Q: What does PBE+D3(BJ) give for ordered Cd0.5Zn0.5Se (P-4m2)?
A: The volume is 25.8 Å³ per atom.

Experimentally, GaN (F-43m) has a Knoop hardness of 1830 kgf/mm² (zincblende). Experimentally, GaN (P63mc) has a longitudinal speed of sound of 7.799 km/s (single crystal, average of measured single-crystal elastic constants), a transverse speed of sound of 4.444 km/s (single crystal, average of measured single-crystal elastic constants) and a Debye temperature of 600 K (298 K). Experimentally, GaN (wurtzite, P63mc) has a Poisson's ratio of 0.23.
Task: estimate the DFT-PBEsol result for zinc-blende gallium mononitride.
Answer: Voigt-Reuss-Hill Poisson ratio ν_VRH 0.265, Vickers hardness HV from an empirical formula 15.91 GPa, longitudinal wave velocity of the polycrystalline aggregate 7.348 km s⁻¹, transverse wave speed cT in a polycrystalline solid 4.154 km s⁻¹ and θD from elastic constants 611.5 K

Q: What does DFT-PBE give for Nd8CoGa3 (P63mc)?
A: The formation energy is -0.33 eV atom⁻¹.

Task: estimate the DFT-PBEsol result for Ti6GaSn (P-6m2).
Answer: volume 16.6 Å³ per atom

Task: estimate the DFT-PBEsol result for BaAuInAs2 (P3m1) (under uniaxial strain of -3% in the [0001] direction).
Answer: strain energy Es 4.896 meV atom⁻¹ and uniaxial stress (+ tensile, − compressive) -1.804 GPa

Q: What does DFT (LDA) give for ZnCdGeO3 (P4mm) (remark: doubtful: it includes the strain energy of another functional's geometry)?
A: The formation energy is -0.97 eV atom⁻¹.

Task: estimate the WC result for NaAuO (P4/mmm) (remark: without LO-TO splitting).
Answer: ω_max(Γ) 600 cm⁻¹

Task: estimate the MACE-MPA-0 (machine-learned potential) result for FeCoB2 (Pmn21).
Answer: total-energy difference E − E(ordered P21/m) -3.373 meV atom⁻¹

Q: What does DFT-PBEsol give for FePt3B4 (Pm)?
A: The formation energy is -0.06 eV atom⁻¹.

Q: What does DFT-PBE give for ordered Sn0.125Si0.875 (Cm)?
A: The computed band gap is 0.31 eV.

Q: What does PBEsol+D3(BJ) give for a sheet of BiSbTe3 (+0.5% biaxial strain in its plane)?
A: The ionization energy is 5.02 eV.

Q: What does r²SCAN+D3(BJ) give for ordered SnS0.5Se1.5 (P-3m1) (pressure: 1.5 GPa)?
A: The volume is 24.3 Å³ per atom.

Q: What does DFT-PBEsol give for CSi2 (C2/m)?
A: The volume is 11.6 Å³ per atom.

Q: What does optB86b-vdW give for SnPtS2Te2 (P2/m) ((001) in-plane biaxial strain of -0.75%)?
A: The density of states N(E) averaged over approximately EF ± 0.2 eV is 0.247 states/eV per atom.

Experiment gives BiTaO4 (phase not stated) a band gap of 2.7 eV.
Task: estimate the HSE06@PBE result for bismuth orthotantalate (P-4m2).
Answer: computed band gap 2.54 eV

Task: estimate the SevenNet-0+D3(BJ) (machine-learned potential) result for Hg4SeTe3 (P-43m) (-2.4% uniaxial strain along [111]).
Answer: volume 33.3 Å³ per atom

Task: estimate the SevenNet-0 (machine-learned potential) result for BaMnAu2 (P4/mmm).
Answer: formation energy -0.18 eV atom⁻¹

Q: What does r²SCAN+D3(BJ)-ATM give for LuSi2TaO8 (I-4m2)?
A: The lowest Γ-point phonon frequency excluding acoustic modes (imaginary reported as negative) is 126.1 cm⁻¹.

Task: estimate the DFT (LDA) result for a sheet of ordered Hf0.5Ti0.5Se2 (remark: doubtful).
Answer: density of states N(E) averaged over approximately EF ± 0.2 eV 0.183 states/eV per atom

Task: estimate the PET-OMat-S (machine-learned potential) result for Sn2Si6CGe7 (P3m1) (remark: without LO-TO splitting).
Answer: ω_max(Γ) 695 cm⁻¹

Q: What does PBE+D3(BJ) give for MoReSe4 (P-6m2)?
A: The formation energy is -0.38 eV atom⁻¹.

Task: estimate the Stillinger-Weber (force field) result for Zn5HgTe6 (P3m1).
Answer: modulus of rigidity (Hill average) 18.91 GPa, Hill-averaged Young's modulus 50.34 GPa, C11 78.22 GPa, C12 38.12 GPa, C13 34.63 GPa and C33 76.96 GPa

Task: estimate the PBE+D3(BJ) result for ZrPtP2Br2 (Pm).
Answer: formation energy -0.74 eV atom⁻¹

Q: What does revPBE+D3(BJ) give for ordered Ge0.5Si0.5OS (C2) ([010]–[100] shear strain: +2.25%)?
A: The computed lowest direct bandgap is 2.349 eV.